Q: What does GGA-PBE give for ordered Sn<sub>0.5</sub>Si<sub>0.5</sub>O<sub>2</sub> (F-43m)?
A: The calculated smallest direct gap is 2.772 eV.

Q: What does GGA-PBE give for alpha-Ti ((0001) in-plane biaxial strain of +1.5%, no out-of-plane cell relaxation)?
A: The mean distance to the nearest neighbour is 2.893 Å, the shortest distance from Ti to its first shell of neighbours is 2.893 Å and the longest distance from Ti to its first shell of neighbours is 2.983 Å.

Task: estimate the DFT-LDA result for ordered GaP<sub>0.5</sub>As<sub>0.5</sub> (Ima2).
Answer: energy of formation -0.34 eV/atom

In the lab, FeSi (P213) shows a density of 6.16 g/cm³ (X-ray).
Q: What does GGA-PBEsol give for FeSi (Fm-3m) (remark: not the ground state)?
A: The density is 5.481 g/cm³, the mean distance to the nearest neighbour is 2.334 Å, the lattice constant a is 4.668 Å and the shortest distance from Fe to another atom is 2.334 Å.

Task: estimate the GGA-PBE result for Cu2GaAlO4 (P2/m) (remark: doubtful).
Answer: hole mass (harmonic mean over directions) 1.091 m_e

Task: estimate the GGA-PBE result for TlSe-type TlInTe<sub>2</sub> (remark: doubtful).
Answer: density of states within about 0.2 eV of the Fermi level 0.325 states/eV per atom

Task: estimate the HSE06+D3(BJ) result for a sheet of GaI3 (on the lattice of InI3).
Answer: ionization energy 7.16 eV

Experiment gives Sn4Pt (orthorhombic Sn4Pt, Ccce) a = 6.418, b = 11.366, c = 6.384 Å (Ccce setting, diffraction refinement, on the paper's own axes).
Task: estimate the r2SCAN meta-GGA result for Sn<sub>4</sub>Pt (Ccce) (uniaxial strain ∥ [001]: +3%).
Answer: lattice constant b 11.40 Å, density 9.142 g/cm³, mean distance to the nearest neighbour 2.803 Å, shortest distance from Sn to its first shell of neighbours 2.803 Å, longest distance from Sn to its first shell of neighbours 2.843 Å and mean transverse strain -0.586 %

Q: What does rigid-ion Morse (force field) give for ordered Mg<sub>0.2</sub>Zn<sub>0.8</sub>O (R3m) ((0001) biaxial strain, ε = +1%)?
A: The volume is 11.9 Å³/atom.

Q: What does optB88-vdW give for NbTi<sub>4</sub>N<sub>5</sub> (C2/m)?
A: The density of states within about 0.2 eV of the Fermi level is 0.439 states/eV per atom.

In experiments on unstrained ZnSe0.5Te0.5 (alloy, F-43m), the band gap is 2.12 eV.
Task: estimate the GW (G₀W₀@PBE) result for ordered ZnSe<sub>0.5</sub>Te<sub>0.5</sub> (R3m) ((0001) biaxial strain, ε = +1.5%).
Answer: calculated band gap 1.42 eV

Q: What does GGA-PBEsol give for ordered Hf<sub>0.8</sub>Zr<sub>0.2</sub>C (R-3m)?
A: The density of states within about 0.2 eV of the Fermi level is 0.145 states/eV per atom.

Q: What does GGA-PBEsol give for HfMo2N3 (P63/mmc) (+2% biaxial strain in the (11-20) plane)?
A: The density of states within about 0.4 eV of the Fermi level is 0.345 states/eV per atom, the energy relative to the unstrained cell is 17.43 meV/atom and the mean in-plane stress, positive in tension is 13.57 GPa.

Task: estimate the GGA-PBE result for Li<sub>3</sub>AsO<sub>4</sub> (I4/mmm).
Answer: volume 8.9 Å³/atom

Q: What does GGA-PBE give for PtNiCo<sub>4</sub>Ru<sub>2</sub> (P2/m) ((010) biaxial strain, ε = -3%)?
A: The net moment is 0.86 μB/atom.

Q: What does PBE+D3(BJ) give for ordered BiOCl<sub>0.75</sub>Br<sub>0.25</sub> (Amm2) ((001) in-plane biaxial strain of +3%, no out-of-plane cell relaxation)?
A: The mean electron mass is 0.39 m_e.